Simulation summary

We ran r2SCAN+rVV10 on W8TaGaSe3S15 [No. 164] and found that its compression modulus is 51 GPa.

When TaTl3S4 (I-43m) is measured, the volume is 28.20 Å³/atom (diffraction). When TaTl3S4 [No. 217] is calculated with r²SCAN, the volume per atom is 29.1 Å³/atom.

We ran r2SCAN+rVV10 on a CoTe3(11-20) slab [No. 162] (no spin) and found that its surface energy σ is 0.57 J/m2.

We ran r²SCAN on a Cu3Li(0001) slab [No. 194] and found that its r2SCAN energy change on adsorption of CO2 without dissociation is -0.90 eV.

When a neutral Bi vacancy in Bi4MgS7 [C2/m] is calculated with r2SCAN+rVV10, the vacancy-induced Δμ_tot is 1 μ_B.

We ran r2SCAN+rVV10 on NaCsSiAs2 [No. 12] and found that its density is 3.80 g/cm3 and its crystal binding energy relative to isolated atoms is 3.09 eV/atom.

When AlCsSi3P4 [No. 11] is calculated with HSE06, the theoretical minimum direct energy gap is 2.28 eV and the theoretical E_g^SOC is 2.08 eV.

When BaMg4Ga [Pmma] is calculated with r²SCAN, the net spin moment is 0.00 Bohr magnetons per atom.

In the lab, Fe3Si (Fm-3m) shows a formation enthalpy of -103 kJ/mol (at 298 K, by metal solution calorimetry). When triiron silicide [No. 221] is calculated with r²SCAN, the formation enthalpy is -0.20 eV/atom.

We ran r²SCAN on CoSc3Sb2 [No. 62] and found that its formation enthalpy is -0.81 eV/atom.

When NaSr2Y2Os6Si6 [Amm2] is calculated with r²SCAN, the net spin moment is 0.00 Bohr magnetons per atom.

When Mo2Te3Se [No. 187] is calculated with r2SCAN+rVV10, the volume per atom is 24.3 Å³/atom.